{"formula": "UGeSe", "sg": "I4/mmm", "xc": "HSE06", "magnetic moment [μB/atom]": 0.66}
{"formula": "TiAl3-type Pt3V", "case": "spins antiparallel between neighbouring (110) planes", "xc": "r2SCAN", "magnetic moment [μB/atom]": 0.00, "measured": "Pt3V (I4/mmm): saturation moment per atom 0.025 μB (4.2 K, high-field magnetization to 150 kOe)"}
{"formula": "fcc elemental iron", "case": "-1% [110] uniaxial strain", "xc": "LDA (VWN)", "magnetic moment [μB/atom]": 2.42, "measured": "Fe (fcc, Fm-3m): saturation moment per atom 2.5 μB (film, metastable fcc, epitaxial, high-spin, lattice constant 3.65 A)"}
{"formula": "V6Zr2SiGe3", "sg": "C2, monoclinic", "xc": "PBEsol", "magnetic moment [μB/atom]": 0.07}
{"formula": "Co2Ni2Cu3", "sg": "Imm2", "xc": "vdW-DF2", "magnetic moment [μB/atom]": 0.55}
{"formula": "Ni4SnSiO8", "sg": "F-43m", "case": "spins up-up-down-down", "xc": "PBEsol", "magnetic moment [μB/atom]": 0.00}
{"formula": "VHfF6", "sg": "Fm-3m, cubic", "xc": "TPSS", "magnetic moment [μB/atom]": 0.38}
{"formula": "NiInF6", "sg": "R-3, rhombohedral", "case": "spins antiparallel between neighbouring (10-11) planes", "xc": "HSE06", "magnetic moment [μB/atom]": 0.00}